Cd1 Li2 S4 Sn1 (space group Pmn21, No. 31), +1.2% biaxial strain in the (001) plane by GGA-PBEsol → a-axis length 8.036 Å, lattice parameter b 7.018 Å, length of lattice vector c 6.435 Å, density 3.416 g/cm³, average distance from each atom to its closest neighbor 2.422 Å, shortest Li–neighbor distance in the first coordination shell 2.407 Å; vs observed: Cd1 Li2 S4 Sn1 (Pmn21): a = 7.955, b = 6.968, c = 6.489 Å (single crystal, 295 K, single-crystal X-ray diffraction, on the paper's own axes)
Be1 Mg1 O2 (space group P3m1, No. 156) by GGA-PBEsol → a-axis length 3.006 Å, length of lattice vector c 4.817 Å, density 2.877 g/cm³, average distance from each atom to its closest neighbor 1.718 Å, shortest Be–neighbor distance in the first coordination shell 1.588 Å, maximum distance from Be to its first-shell neighbors 1.588 Å
cinnabar mercury telluride, -0.5% biaxial strain in the (0001) plane by GGA-PBE → a-axis length 4.720 Å, length of lattice vector c 10.43 Å, density 8.125 g/cm³, average distance from each atom to its closest neighbor 2.740 Å, shortest Hg–neighbor distance in the first coordination shell 2.740 Å, maximum distance from Hg to its first-shell neighbors 2.740 Å; vs observed: unstrained HgTe (F-43m): density = 8.17 g/cm³
InGaZnO4 (IGZO) (space group R3m, No. 160), +1% biaxial strain in the (0001) plane by GGA-PBEsol → a-axis length 3.351 Å, length of lattice vector c 25.55 Å, density 6.295 g/cm³, average distance from each atom to its closest neighbor 1.989 Å, shortest O–neighbor distance in the first coordination shell 1.935 Å, maximum distance from O to its first-shell neighbors 2.206 Å; vs observed: InGaZnO4 (R-3m): density = 6.1 g/cm³ (single crystal, epitaxial film, X-ray reflectivity)
In2PAs (space group P-4m2), +1% biaxial strain in the (001) plane by LDA → a-axis length 4.232 Å, length of lattice vector c 11.69 Å, density 5.323 g/cm³, average distance from each atom to its closest neighbor 2.565 Å, shortest As–neighbor distance in the first coordination shell 2.600 Å, maximum distance from As to its first-shell neighbors 2.601 Å
Al4 S1 Se1 Te2 (space group P3m1, No. 156), at 4 GPa by PBE+D3(BJ) → a-axis length 3.770 Å, length of lattice vector c 15.63 Å, density 4.092 g/cm³, average distance from each atom to its closest neighbor 2.475 Å, shortest Te–neighbor distance in the first coordination shell 2.585 Å, maximum distance from Te to its first-shell neighbors 2.586 Å
rutile-type iridium oxide, at 8 GPa by GGA-PBEsol → a-axis length 4.437 Å, length of lattice vector c 3.151 Å, density 12.00 g/cm³, average distance from each atom to its closest neighbor 1.940 Å, shortest Ir–neighbor distance in the first coordination shell 1.940 Å, maximum distance from Ir to its first-shell neighbors 1.979 Å; vs observed: IrO2 (P42/mnm) at ambient pressure: a = 4.505, c = 3.159 Å (diffraction); IrO2 (tetragonal, P42/mnm) at ambient pressure: density = 11.7 g/cm³ (298 K)
rock-salt lithium chloride, +1% biaxial strain in the (111) plane by GGA-PBEsol → a-axis length 5.086 Å, density 2.141 g/cm³, average distance from each atom to its closest neighbor 2.543 Å, shortest Cl–neighbor distance in the first coordination shell 2.543 Å, maximum distance from Cl to its first-shell neighbors 2.543 Å, ε⊥ (normal to the (111) plane) -0.535 %; vs observed: unstrained LiCl (rock-salt (B1), Fm-3m): a = 5.13 Å (298 K); unstrained LiCl (rock-salt, Fm-3m): density = 2.07 g/cm³
Ag1 Al1 (space group P-6m2, No. 187) by GGA-PBEsol → a-axis length 2.918 Å, length of lattice vector c 4.387 Å, density 6.920 g/cm³, average distance from each atom to its closest neighbor 2.766 Å
Pb3MgSnS5 (space group I4mm) by GGA-PBEsol → a-axis length 4.095 Å, length of lattice vector c 28.71 Å, density 6.380 g/cm³, average distance from each atom to its closest neighbor 2.697 Å, shortest Sn–neighbor distance in the first coordination shell 2.625 Å, maximum distance from Sn to its first-shell neighbors 3.124 Å
Mo3 S8 W1 (space group Imm2, No. 44) by r2SCAN+D3(BJ) → a-axis length 3.169 Å, lattice parameter b 24.67 Å, length of lattice vector c 5.490 Å, density 5.633 g/cm³, average distance from each atom to its closest neighbor 2.400 Å, shortest S–neighbor distance in the first coordination shell 2.397 Å
La3 O8 Sn1 V1 (space group Cmcm, No. 63) by PBE+U → a-axis length 5.892 Å, lattice parameter b 17.95 Å, length of lattice vector c 7.931 Å
Mg1 Na2 Sn1 (space group P63/mmc, No. 194), -1.5% biaxial strain in the (0001) plane by GGA-PBEsol → a-axis length 4.944 Å, length of lattice vector c 10.01 Å, density 2.962 g/cm³, average distance from each atom to its closest neighbor 3.062 Å, shortest Sn–neighbor distance in the first coordination shell 2.855 Å, maximum distance from Sn to its first-shell neighbors 2.855 Å; vs observed: unstrained Mg1 Na2 Sn1 (P63/mmc): a = 5.049, c = 10.095 Å (single crystal, single-crystal X-ray diffraction)
C6 Si5 Sn1 (space group Pm, No. 6), +0.75% biaxial strain in the (001) plane by GGA-PBEsol → a-axis length 5.524 Å, lattice parameter b 3.185 Å, length of lattice vector c 7.736 Å, density 4.040 g/cm³, average distance from each atom to its closest neighbor 1.903 Å, shortest C–neighbor distance in the first coordination shell 1.843 Å
NaBiS2 (sodium bismuth sulfide) (space group R-3m, No. 166), +0.75% biaxial strain in the (0001) plane by GGA-PBEsol → a-axis length 4.042 Å, length of lattice vector c 20.03 Å, density 5.203 g/cm³, average distance from each atom to its closest neighbor 2.848 Å, shortest Na–neighbor distance in the first coordination shell 2.915 Å, maximum distance from Na to its first-shell neighbors 2.915 Å
AlB3N2P2 (space group R3m), at 3 GPa by GGA-PBEsol → a-axis length 3.028 Å, length of lattice vector c 29.59 Å, density 3.166 g/cm³, average distance from each atom to its closest neighbor 1.786 Å, shortest Al–neighbor distance in the first coordination shell 1.855 Å, maximum distance from Al to its first-shell neighbors 1.896 Å
NaPb2O6I (space group Fm-3m) by GGA-PBE → a-axis length 8.275 Å, density 7.741 g/cm³, average distance from each atom to its closest neighbor 2.138 Å
Li2NiTiS4 (space group P2/m) by GGA-PBEsol → a-axis length 5.942 Å, lattice parameter b 3.367 Å, length of lattice vector c 6.075 Å, density 3.404 g/cm³, average distance from each atom to its closest neighbor 2.369 Å, conventional unit cell angle β 93.46 °
Co1 Cu1 Fe1 Pd1 (space group Pmmm, No. 47), -3% biaxial strain in the (001) plane by GGA-PBEsol → a-axis length 3.378 Å, lattice parameter b 3.530 Å, length of lattice vector c 3.930 Å, density 10.09 g/cm³, average distance from each atom to its closest neighbor 2.443 Å, shortest Pd–neighbor distance in the first coordination shell 2.443 Å
Cr1 P8 V1 (space group C2, No. 5) by GGA-PBEsol → a-axis length 5.188 Å, lattice parameter b 10.78 Å, length of lattice vector c 5.704 Å, density 3.892 g/cm³, average distance from each atom to its closest neighbor 2.227 Å, conventional unit cell angle β 110.2 °
Cu1 O4 Y2 (space group I4/mmm, No. 139) by GGA-PBEsol → a-axis length 3.825 Å, length of lattice vector c 11.55 Å, density 5.998 g/cm³, average distance from each atom to its closest neighbor 2.092 Å; vs observed: a = 3.86, c = 11.72 Å (powder, X-ray diffraction)
rock-salt lanthanum monosulfide by GGA-PBEsol → a-axis length 5.809 Å, density 5.793 g/cm³, average distance from each atom to its closest neighbor 2.904 Å; vs observed: a = 5.855 Å, density = 5.75 g/cm³ (293 K)
Co1 Cu2 Pt3 (space group P3m1, No. 156), -3% biaxial strain in the (11-20) plane by GGA-PBEsol → a-axis length 2.641 Å, length of lattice vector c 12.46 Å, density 16.54 g/cm³, average distance from each atom to its closest neighbor 2.503 Å, shortest Co–neighbor distance in the first coordination shell 2.421 Å, maximum distance from Co to its first-shell neighbors 2.760 Å
Cd2 Hg3 Mg1 Se6 (space group P3m1, No. 156), +1% uniaxial strain along [1-100] by GGA-PBEsol → a-axis length 4.340 Å, length of lattice vector c 20.97 Å, density 6.482 g/cm³, average distance from each atom to its closest neighbor 2.629 Å, shortest Se–neighbor distance in the first coordination shell 2.583 Å, maximum distance from Se to its first-shell neighbors 2.668 Å